Simulation summary

When MgGeN2 (R-3m) (+1% axial strain in the [1-100] direction) is calculated with HSE06, the calculated electronic band gap is 3.78 eV. Measurements on MgGeN2 (Pna21) find a band gap of 4.28 eV (film, optical transmittance).